Calculated properties

tetragonal Ca<sub>2</sub>RhGaN (P4/mmm, no. 123) was studied in r²SCAN+SOC, where its computed energy gap equals 0.00 eV.

Within PET-OMAD-S (machine-learned potential), monoclinic BaAs<sub>2</sub>Sb (C2/m, no. 12) is found to have a Hill shear modulus of 12.94 GPa, a Young's modulus E in the Hill approximation of 34.26 GPa, a Voigt-Reuss-Hill Poisson ratio ν<sub>VRH</sub> of 0.324, a polycrystalline longitudinal sound velocity of 2.949 km/s, a polycrystalline transverse sound velocity of 1.505 km/s and a Θ<sub>D</sub> (elastic) of 162.1 K.

Within PET-OMat-S (machine-learned potential), cubic LaYAuPd (F-43m, no. 216) is found to have a V/N of 24.4 Å^3/atom.

Nb4Co3Ir5 (P2/m) was studied in HSE12s (remark: doubtful: the cell and its end members may not have kept one structure), where its mixing enthalpy with respect to Fd-3m NbCo<sub>2</sub> and Fd-3m NbIr<sub>2</sub> equals -585.4 meV per atom.

Within BEEF-vdW, monoclinic SnTa<sub>2</sub>S<sub>4</sub>Se<sub>2</sub> (C2/m, no. 12) is found to have an average DOS within approximately ±0.2 eV of the Fermi level of 0.198 states/eV per atom.

monoclinic Ga<sub>2</sub>TaNbO<sub>8</sub> (Cm, no. 8) was studied in DFT (LDA) (remark: doubtful: it includes the strain energy of another functional's geometry), where its heat of formation equals -2.79 eV per atom.

tetragonal CdSn<sub>3</sub>Se<sub>4</sub> (P4/mmm, no. 123) (+3% shear deformation between [100] and [001]) was studied in HSE03, where its computed energy gap equals 0.00 eV.

MgNbRh2 (P4/mmm) was studied in DFT-HSE06 (remark: doubtful: it includes the strain energy of another functional's geometry), where its heat of formation equals -0.63 eV per atom.

Within DFT-r2SCAN, hexagonal TaRhCo (P6<sub>3</sub>/mmc, no. 194) ((0001)-plane biaxial strain: -1.5%) is found to have an average DOS within approximately ±0.2 eV of the Fermi level of 0.855 states/eV per atom, an energy difference ΔE with respect to the unstrained lattice of 11.17 meV per atom and a mean biaxial stress (tension positive) of -9.096 GPa.

Experimentally, unstrained InN (P63mc) has a band gap of 0.68 eV (300 K, direct). w-InN (uniaxial strain ε = -2.4% along [11-20]) was studied in LDA (VWN), where its computed energy gap equals 0.00 eV.

Within DFT-PBEsol, MnAl (P4/mmm) (at 15 GPa) is found to have a magnetic moment per atom of 0.89 μB per atom.

hexagonal BiTeF (P6<sub>3</sub>mc, no. 186) was studied in DFT (LDA), where its elastic stiffness constant C<sub>13</sub> equals 24.78 GPa, its elastic stiffness constant C<sub>33</sub> equals 45.84 GPa, its elastic stiffness constant C<sub>44</sub> equals 1.66 GPa and its Voigt-Reuss-Hill Poisson ratio ν<sub>VRH</sub> equals 0.398.

Within HISS, hexagonal PdRuGe (P6<sub>3</sub>/mmc, no. 194) is found to have an average DOS within approximately ±0.2 eV of the Fermi level of 0.472 states/eV per atom.

Within HSE12, tetragonal Hf<sub>2</sub>Au<sub>2</sub>CuZnAl<sub>2</sub> (P-4m2, no. 115) is found to have a computed energy gap of 0.00 eV.

Within PET-OMat-S+D3(BJ) (machine-learned potential), monoclinic YScIn<sub>2</sub>N<sub>4</sub> (P2/m, no. 10) ((001)-plane biaxial strain: +1.2%) is found to have a V/N of 13.0 Å^3/atom.

As measured, BeSe (F-43m) has a band gap of 4.2 eV. Within DFT-r2SCAN, wurtzite BeSe (P6<sub>3</sub>mc, no. 186) is found to have a computed energy gap of 3.71 eV.

Experimentally, unstrained CrO2 (P42/mnm) has a saturation moment per atom of 0.677 μB (extrapolated to 0 K). Within DFT-PBEsol, CrO2 (Fm-3m) (on the lattice of WO2) is found to have a magnetic moment per atom of 0.67 μB per atom.

tetragonal Mo<sub>2</sub>RhCu (P4/mmm, no. 123) was studied in DFT-PBEsol, where its lowest q = 0 optical phonon frequency ν<sub>opt</sub> (minus sign if imaginary) equals 150.2 cm^-1.

In experiments on unstrained In2Te3 (F-43m), the smallest direct gap is 1.14 eV (298 K). monoclinic In<sub>2</sub>Te<sub>3</sub> (P2<sub>1</sub>/m, no. 11) (same cell size and shape as Sc<sub>2</sub>Te<sub>3</sub>) was studied in DFT-HSE06, where its computed min. direct gap equals 0.717 eV.

Within DFT-PBEsol, trigonal MgHg<sub>2</sub>Zn<sub>3</sub>Te<sub>6</sub> (P3m1, no. 156) (remark: doubtful) is found to have a c-axis κ<sub>lat</sub> at 300 K of 1.198 W/(m·K).

KMgBiCl6 (P312) was studied in r²SCAN+D3(BJ)-ATM, where its lowest q = 0 optical phonon frequency ν<sub>opt</sub> (minus sign if imaginary) equals 26.26 cm^-1, its direction-averaged optical dielectric constant equals 2.950, its mean long-wavelength refractive index equals 1.718 and its birefringence Δn (n<sub>e</sub> − n<sub>o</sub>) equals -0.127.

Ni5Cu (P4/mmm) (on the lattice of Ni5Ag) was studied in DFT (LDA), where its magnetic moment per atom equals 0.47 μB per atom.

tetragonal K<sub>3</sub>AuI<sub>2</sub> (I4/mmm, no. 139) was studied in DFT (LDA) (remark: without LO-TO splitting), where its maximum zone-center phonon frequency (no LO-TO splitting) equals 135 cm^-1.

As measured, Sr2TiO4 (I4/mmm) has a highest zone-centre phonon of 578 cm⁻¹ (powder, Raman). K2NiF4-type Sr<sub>2</sub>TiO<sub>4</sub> was studied in DFT-PBEsol (remark: without LO-TO splitting), where its maximum zone-center phonon frequency (no LO-TO splitting) equals 558 cm^-1.

Within DFT-PBEsol, orthorhombic Ba<sub>2</sub>CdO<sub>3</sub> (Immm, no. 71) is found to have a computed energy gap of 1.70 eV.

Within DFT-r2SCAN, Pb6S5Te (C2/m) is found to have a V/N of 28.0 Å^3/atom.

LaScPt2Zn (I-4m2) was studied in DFT-PBEsol, where its lowest q = 0 optical phonon frequency ν<sub>opt</sub> (minus sign if imaginary) equals 71.69 cm^-1.

W2Ga (I4/mcm) was studied in TM, where its heat of formation equals 0.18 eV per atom.

Within rMS-RPBEl, orthorhombic Pt<sub>2</sub>AgZn (Pmm2, no. 25) is found to have a heat of formation of -0.18 eV per atom.

trigonal ScHf<sub>3</sub>N<sub>2</sub>S<sub>2</sub> (P3m1, no. 156) was studied in DFT-PBEsol, where its average DOS within approximately ±0.2 eV of the Fermi level equals 0.363 states/eV per atom, its Hill shear modulus equals 111.4 GPa, its Young's modulus E in the Hill approximation equals 278.6 GPa, its elastic stiffness constant C<sub>11</sub> equals 303.8 GPa, its elastic stiffness constant C<sub>12</sub> equals 111.8 GPa and its elastic stiffness constant C<sub>13</sub> equals 131.6 GPa.

hexagonal Mg<sub>3</sub>ZnO<sub>4</sub> (P-6m2, no. 187) was studied in DFT-HSE06, where its V/N equals 11.1 Å^3/atom.

Within DFT-HSE06, PbHg3ZnS5 (R3m) (on the lattice of CdHg3ZnS5) is found to have a computed energy gap of 1.14 eV.